Simulation summary

Within rVV10+U, Gd2Rh3Al in R-3m (at 7.5 gigapascals) is found to have a density of states N(E) averaged over approximately E_F ± 0.2 eV of 0.453 states/eV per atom, a spin polarization around the Fermi energy of 12.99 % and a maximum local spin moment of 7.129 μB.

TaCo2 in Fd-3m (biaxially strained by +1.5% in the (001) plane) was studied in PBEsol+SOC, where its density of states N(E) averaged over approximately E_F ± 0.2 eV equals 1.425 states/eV per atom, its maximum local spin moment equals 0.313 μB and its maximum absolute local orbital moment equals 0.026 μB.

Within optB86b-vdW, Ta4VFe5 in P4/mmm is found to have a density of states N(E) averaged over approximately E_F ± 0.2 eV of 0.893 states/eV per atom, a spin polarization around the Fermi energy of 66.98 % and a maximum local spin moment of 1.243 μB.

Within r²SCAN, Fe4PtNi in Cmmm (biaxially strained by +0.8% in the (001) plane) is found to have a density of states N(E) averaged over approximately E_F ± 0.2 eV of 0.741 states/eV per atom, a spin polarization around the Fermi energy of -60.73 % and a maximum local spin moment of 2.913 μB.

Within TASK, PtV2S6 in C2/m is found to have a density of states N(E) averaged over approximately E_F ± 0.2 eV of 0.159 states/eV per atom.

Ni2Cu4Al in R3m (biaxially strained by -0.8% in the (0001) plane) was studied in r²SCAN, where its density of states N(E) averaged over approximately E_F ± 0.2 eV equals 0.591 states/eV per atom and its maximum local spin moment equals 0.465 μB.

Within optB86b-vdW+SOC, FeIr2Ga in Fm-3m (at 6 gigapascals) is found to have a density of states N(E) averaged over approximately E_F ± 0.2 eV of 0.775 states/eV per atom, a maximum local spin moment of 3.009 μB and a maximum absolute local orbital moment of 0.067 μB.

FeAl in Pm-3m was studied in r2SCAN+SOC, where its density of states N(E) averaged over approximately E_F ± 0.2 eV equals 1.058 states/eV per atom, its maximum local spin moment equals 0.885 μB and its maximum absolute local orbital moment equals 0.046 μB. As measured, it has an ordered moment of 0 μB (for Fe).

Within MS2, K2TaRuO6 in Fm-3m (remark: not the ground state) is found to have a density of states N(E) averaged over approximately E_F ± 0.2 eV of 0.252 states/eV per atom, a spin polarization around the Fermi energy of 45.36 % and a maximum local spin moment of 1.577 μB.

SnTi2Te3Se3 in P3m1 (lattice fixed to that of SnPd2Te3Se3) was studied in r2SCAN+D3(BJ), where its density of states N(E) averaged over approximately E_F ± 0.2 eV equals 0.587 states/eV per atom.

Zr3Rh in Pm-3n was studied in HSEsol, where its density of states N(E) averaged over approximately E_F ± 0.2 eV equals 0.840 states/eV per atom.

MgCd2Hg2Te5 in C2/m was studied in OFR2, where its density of states N(E) averaged over approximately E_F ± 0.2 eV equals 0.444 states/eV per atom.

Hf2OCl5 in I4/mmm was studied in SCAN+rVV10, where its density of states N(E) averaged over approximately E_F ± 0.2 eV equals 0.321 states/eV per atom.

SrMoPO2 in P4/mmm (at 4 gigapascals) was studied in MS-B86bl, where its density of states N(E) averaged over approximately E_F ± 0.2 eV equals 0.307 states/eV per atom.

Within r²SCAN, MoNb2AlC3 in R3m is found to have a density of states N(E) averaged over approximately E_F ± 0.2 eV of 0.326 states/eV per atom.

Within LDA, Ni3Pt4Cu in P4/mmm is found to have a density of states N(E) averaged over approximately E_F ± 0.2 eV of 1.520 states/eV per atom, a spin polarization around the Fermi energy of -30.75 % and a maximum local spin moment of 0.609 μB.